Calculations on AgCu$_2$ in Cmcm, No. 63 (applied [100]–[010] shear of +3%) with DFT-r2SCAN yield an average nearest-neighbor distance of 2.504 Å, a shortest center-to-vertex distance in the Cu coordination polyhedron of 2.461 Å and a distance from Cu to its farthest first-shell neighbor of 3.126 Å.
Calculations on GeSn$_3$TeSe$_3$ in Imma, No. 74 (Imma configuration, 42% heteroatomic pairs) with SG4 (remark: doubtful: it includes the strain energy of another functional's geometry) yield an energy relative to the Amm2 ordering of 4.566 meV/atom.
Calculations on Sr2SnMg2Se5 in I4mm with DFT-r2SCAN yield a volume per atom of 26.8 Å³/atom.
Calculations on MgCdPt$_4$Ga$_2$ in Cmmm, No. 65 with DFT-r2SCAN yield a volume per atom of 15.4 Å³/atom.
Calculations on CaGe$_3$Te$_4$ in Pm, No. 6 with r²SCAN-L yield an energy at which optical absorption first reaches 10 per micrometre of 1.075 eV, a reflectance at 589 nm of 50.58 %, a real refractive index (589 nm) of 4.352, an extinction coefficient at 589 nm of 2.565, a real refractive index (193 nm) of 1.075 and an extinction coefficient at 193 nm of 1.795.
With rev-vdW-DF2, we obtain for Sc$_8$SeS$_5$Te$_6$ in Pm, No. 6 a density of electronic states g(E) within roughly 0.4 eV on either side of the Fermi level of 0.218 states/eV per atom.
Calculations on Nb$_6$FeBi$_2$ in P$\bar{6}$2m, No. 189 with DFT-PBEsol yield a formation energy from the elements of 0.08 eV atom⁻¹.
With rVV10, we obtain for Hf$_4$MoS$_8$Te$_2$ in P3m1, No. 156 a minimum optical phonon frequency ω$_{min}$ at the Γ point (imaginary modes negative) of 13.23 cm⁻¹.
With LAK, we obtain for AuCuFe$_2$O$_4$ in P$\bar{6}$m2, No. 187 a largest local spin magnetic moment μ$_{spin}$ of 4.138 Bohr magnetons.
Calculations on CaCd3Se2Te2 in P3m1 with DFT-PBEsol (remark: doubtful) yield an average high-frequency dielectric constant of 7.282 and a zero-frequency electronic refractive index (directional average) of 2.699.
Calculations on La8IrRuZn6 in Cmmm with WC yield a density of electronic states g(E) within roughly 0.4 eV on either side of the Fermi level of 0.807 states/eV per atom.
Calculations on PtZrVTe$_6$ in Cm, No. 8 with DFT-HSE06 yield a density of electronic states g(E) within roughly 0.2 eV on either side of the Fermi level of 0.215 states/eV per atom, a spin polarization near E$_F$ of 4.08 % and a largest local spin magnetic moment μ$_{spin}$ of 1.899 Bohr magnetons.
Calculations on Ga$_6$Te$_2$Se$_3$S in P3m1, No. 156 with HSE06+D3(BJ) yield a theoretical E$_g$^dir of 1.355 eV and a hole effective mass (harmonic mean over directions) of 0.298 m_0.
Calculations on SrCoF$_6$ in R$\bar{3}$m, No. 166 with TASK yield a magnetization M of 0.62 μB per atom.
Calculations on AgAl in Cmmm, No. 65 with DFT-PBEsol yield a formation energy from the elements of 0.07 eV atom⁻¹.
Calculations on AuCdAlTe$_3$ in Cm, No. 8 with PET-MAD-S 1.6 (machine-learned potential) yield a volume per atom of 31.7 Å³/atom.
With DFT-HSE06, we obtain for HgPb$_2$ZnSeTe$_3$ in Pmm2, No. 25 a formation energy from the elements of -0.31 eV atom⁻¹.
Calculations on Ta2FeSi2 in P4/mbm (at 8 GPa) with PBEsol+DMFT yield a largest paramagnetic-state d-shell local moment at long times of 0.100 Bohr magnetons, a maximum short-time (τ = 0) d-shell moment of 1.675 Bohr magnetons and a QP mass enhancement of 1.097.
With DFT-PBEsol, we obtain for La$_2$Pd$_4$Pt$_2$Si in C2/m, No. 12 a density of electronic states g(E) within roughly 0.2 eV on either side of the Fermi level of 0.400 states/eV per atom.
Calculations on BaBi2HfO6 in R3 (+2.25% shear strain between [0001] and [1-100]) with DFT-PBEsol yield an elastic strain energy of 0.643 meV/atom and a τ of 0.612 GPa.
Calculations on Ca$_2$NiAu$_3$Ga$_4$ in P$\bar{4}$m2, No. 115 (ε$_{biax}$ = +2.4% in the (100) plane) with DFT-PBEsol (remark: doubtful) yield an elastic strain energy of 8.167 meV/atom.
Calculations on BaLu2O4 in Fd-3m with DFT-r2SCAN yield an effective mass of electrons of 0.40 m_0.
With MACE-MPA-0 (machine-learned potential), we obtain for LiLuPdGe in F$\bar{4}$3m, No. 216 a minimum optical phonon frequency ω$_{min}$ at the Γ point (imaginary modes negative) of 120.0 cm⁻¹.
Calculations on GdSCl in P4/nmm, No. 129 with DFT (LDA) yield a theoretical energy band gap of 0.90 eV.
Calculations on platinum sesquisulfide (Pt$_2$S$_3$) in R$\bar{3}$m, No. 166 (at 3 GPa) with r²SCAN+D3(BJ) yield a density of electronic states g(E) within roughly 0.2 eV on either side of the Fermi level of 0.219 states/eV per atom.
Calculations on ZnSi$_2$O$_5$ in C2/c, No. 15 with DFT-r2SCAN yield a volume per atom of 9.9 Å³/atom.
With DFT (LDA), we obtain for L10 FePt in P4/mmm a volume per atom of 13.0 Å³/atom. When FePt (P4/mmm) is measured, the volume is 13.80 Å³/atom (diffraction).
Calculations on HfFeRhTl in F$\bar{4}$3m, No. 216 with MACE-MPA-0 (machine-learned potential) yield a minimum optical phonon frequency ω$_{min}$ at the Γ point (imaginary modes negative) of 118.2 cm⁻¹.
Calculations on chalcopyrite AgAlSe2 in I-42d (+1% biaxial strain in the (001) plane) with DFT-r2SCAN yield an elastic strain energy of 0.782 meV/atom and a mean in-plane stress σ$_∥$ (positive = tensile) of 0.511 GPa.
With DFT-PBEsol, we obtain for PbSi4C4Sn in Cm a volume per atom of 13.6 Å³/atom.
Calculations on Sr$_3$PbS$_4$ in P4/mmm, No. 123 with DFT-r2SCAN yield a bulk modulus B$_0$ of 54 GPa.
With DFT-r2SCAN, we obtain for Pb$_2$HgS$_3$ in Immm, No. 71 a formation energy from the elements of -0.45 eV atom⁻¹.